Measurements on Cu (Fm-3m) find a volume of 11.49 Å³/atom (180 K, diffraction). With GGA-PBEsol, we obtain for tetragonal copper (space group #139) a cell volume per atom of 11.3 A^3/atom.